Computed values

| Compound | Space group | Case | Method | Result | measured |
|---|---|---|---|---|---|
| PbSnTe2 | Pmma | In substituting for Pb, 12.5% In | PBEsol | lattice constant a 7.788 Å; lattice constant b 4.390 Å; lattice constant c 7.616 Å; mean distance from the doped site to its 6 nearest neighbours 3.217 Å; change in volume per atom -0.673 % | - |
| perovskite BaZrS3 | No. 62 | - | r²SCAN | lattice constant a 8.798 Å; lattice constant b 3.900 Å; lattice constant c 14.44 Å | a = 7.056, b = 9.962, c = 6.996 Å (distorted perovskite (GdFeO3 type), single crystal, 100 K, Pnma setting, single-crystal X-ray diffraction, on the paper's own axes) |
| NbWS4 | Cm | - | PBE+D3(BJ) | lattice constant a 11.91 Å; lattice constant b 3.231 Å; lattice constant c 5.610 Å; density 6.310 g/cm³; mean distance to the nearest neighbour 2.417 Å; β of the conventional cell 99.06 ° | - |
| WO3 | No. 59 | substitutional Ta on the W site (Ta_W), 1-in-8 doping, with -1% equibiaxial strain parallel to (100) | PBEsol | lattice constant a 5.284 Å; lattice constant b 5.401 Å; lattice constant c 3.875 Å; mean distance from the doped site to its 6 nearest neighbours 1.961 Å; change in volume per atom 0.864 % | - |
| TaWC2 | No. 25 | - | r²SCAN | lattice constant a 2.857 Å; lattice constant b 2.979 Å; lattice constant c 5.159 Å | - |
| ordered Al1.5Ga0.5O3 | No. 146 | - | r²SCAN | lattice constant a 4.817 Å; lattice constant c 13.10 Å | - |
| Ti3CN2 | No. 71 | - | PBE | lattice constant a 3.021 Å; lattice constant b 4.267 Å; lattice constant c 9.088 Å; density 5.205 g/cm³; mean distance to the nearest neighbour 2.128 Å; shortest distance between two atoms 2.123 Å | - |
| K2Na3Br5 | I4/mmm | Rb substituting for K, 1 in 10 | r²SCAN | lattice constant a 4.468 Å; lattice constant c 30.91 Å; mean distance from the doped site to its 6 nearest neighbours 3.283 Å; change in volume per atom 0.863 % | - |
| RhPd | R-3m | - | PBEsol | lattice constant a 2.709 Å; lattice constant c 26.45 Å; density 12.41 g/cm³; mean distance to the nearest neighbour 2.665 Å; shortest distance between two atoms 2.621 Å | - |
| Hf3ZrO8 | Amm2 | N substituting for O (site 2 of 6), 1 in 16 | PBEsol | lattice constant a 3.563 Å; lattice constant b 7.214 Å; lattice constant c 10.21 Å; mean distance from the doped site to its 2 nearest neighbours 2.076 Å; change in volume per atom 0.639 % | - |
| orthorhombic GeS | No. 62 | substitutional In on the Ge site (In_Ge), 25% In doping | rev-vdW-DF2 | lattice constant a 10.92 Å; mean distance from the doped site to its 3 nearest neighbours 2.715 Å | - |
| HfZrO3Te | Pmm2 | - | PBE+D3(BJ) | lattice constant a 3.254 Å; lattice constant b 3.990 Å; lattice constant c 8.146 Å; density 6.992 g/cm³; mean distance to the nearest neighbour 2.174 Å; mean spacing of the layers 8.146 Å | - |
| MnNi2TiO6 | No. 146 | substitutional Pb on the Ni site (Pb_Ni) (site 1 of 2), substitution level 1/8 | PBEsol | lattice constant a 4.984 Å; lattice constant c 13.70 Å; mean distance from the doped site to its 6 nearest neighbours 2.323 Å; change in volume per atom 4.639 % | - |
| zinc-blende InSb | F-43m | - | PBEsol | lattice constant a 6.523 Å; density 5.662 g/cm³; mean distance to the nearest neighbour 2.824 Å; shortest distance between two atoms 2.824 Å | a = 6.479 Å (cubic), density 5.78 g/cm³ (300 K) |
| ordered MoS0.5Se1.5 | No. 156 | - | rev-vdW-DF2 | lattice constant a 3.268 Å; lattice constant c 12.86 Å | - |
| ordered Ga0.8Al0.2P0.2As0.8 | No. 8 | - | PBEsol | lattice constant a 6.883 Å; lattice constant b 3.974 Å; lattice constant c 16.39 Å | - |
| HfZrTiN3 | No. 156 | substitutional W on the Ti site (W_Ti), substitution level 1/4 | r²SCAN | lattice constant a 3.167 Å; lattice constant c 7.659 Å; mean distance from the doped site to its 6 nearest neighbours 2.220 Å; change in volume per atom 0.114 % | - |
| ordered Ga0.25Al0.75 | No. 12 | substitutional Zn on the Ga site (Zn_Ga), substitution level 1/9 | PBE | lattice constant a 9.541 Å; lattice constant b 2.868 Å; lattice constant c 5.018 Å; mean distance from the doped site to its 12 nearest neighbours 2.863 Å; change in volume per atom -0.446 % | - |
| FeNiZnSn | No. 99 | - | PBE | lattice constant a 3.017 Å; lattice constant c 6.381 Å; density 8.537 g/cm³; mean distance to the nearest neighbour 2.600 Å; shortest distance between two atoms 2.544 Å | - |
| In2Ga4Sb3As3 | No. 156 | - | PBE | lattice constant a 4.320 Å; lattice constant c 21.36 Å | - |
| G-phase Mn6Ni16Ge7 | - | substitutional Ga on the Ge site (Ga_Ge) (site 1 of 2), substitution level 1/7 | PBEsol | lattice constant a 11.18 Å; mean distance from the doped site to its 8 nearest neighbours 2.304 Å; change in volume per atom 0.082 % | - |
| MgCd4ZnSe6 | Pm | Te substituting for Se (site 2 of 6), 1 in 12 | LDA | lattice constant a 7.298 Å; lattice constant b 4.206 Å; lattice constant c 10.33 Å; mean distance from the doped site to its 4 nearest neighbours 2.728 Å; change in volume per atom 1.724 % | - |
| ordered Cd0.5Zn0.5O | No. 115 | substitutional Mg on the Zn site (Mg_Zn), substitution level 1/8 | PBEsol | lattice constant a 3.356 Å; lattice constant c 4.893 Å; mean distance from the doped site to its 4 nearest neighbours 1.984 Å; change in volume per atom 0.097 % | - |
| LaY2 | No. 187 | substitutional Ca on the Y site (Ca_Y) (next to 12 Y), 6.25% Ca doping | PBEsol | lattice constant a 3.619 Å; lattice constant c 17.27 Å; mean distance from the doped site to its 12 nearest neighbours 3.579 Å; change in volume per atom 0.576 % | - |
| AgGaO2 | P3m1 | - | PBEsol | lattice constant a 3.135 Å; lattice constant c 6.190 Å; density 6.604 g/cm³; mean distance to the nearest neighbour 1.934 Å; shortest distance between two atoms 1.755 Å | - |
| Mg5Au | No. 155 | substitutional Ag on the Au site (Ag_Au), substitution level 1/4 | PBEsol | lattice constant a 5.302 Å; lattice constant c 14.73 Å; mean distance from the doped site to its 12 nearest neighbours 3.051 Å; change in volume per atom 0.761 % | - |
| Zr3MoC4 | No. 12 | substitutional Sc on the Zr site (Sc_Zr) (site 2 of 2), 8.33% Sc doping | PBEsol | lattice constant a 10.72 Å; lattice constant b 3.229 Å; lattice constant c 5.592 Å; mean distance from the doped site to its 6 nearest neighbours 2.289 Å; change in volume per atom -0.398 % | - |
| VZn3 | Pm-3m | Ti substituting for V, 1 in 8 | PBEsol | lattice constant a 3.777 Å; mean distance from the doped site to its 12 nearest neighbours 2.697 Å; change in volume per atom 0.917 % | - |
| marcasite-type RuSb2 | Pnnm | Sn substituting for Sb, 12.5% Sn | PBE | lattice constant a 6.079 Å; lattice constant b 6.716 Å; lattice constant c 3.219 Å; mean distance from the doped site to its 6 nearest neighbours 2.918 Å; change in volume per atom 0.459 % | - |
| ordered W0.25Mo0.75S2 | No. 44 | - | r2SCAN+D3(BJ) | lattice constant a 3.169 Å; lattice constant b 24.68 Å; lattice constant c 5.490 Å | - |
| InGa5Se6 | No. 8 | - | r2SCAN+D3(BJ) | lattice constant a 6.582 Å; lattice constant b 11.40 Å; lattice constant c 8.390 Å; density 5.122 g/cm³; mean distance to the nearest neighbour 2.462 Å; β of the conventional cell 105.1 ° | - |
| In3Ga2As5 | Cm | - | PBE | lattice constant a 14.11 Å; lattice constant b 4.249 Å; lattice constant c 10.41 Å; density 5.248 g/cm³; mean distance to the nearest neighbour 2.547 Å; β of the conventional cell 119.5 ° | - |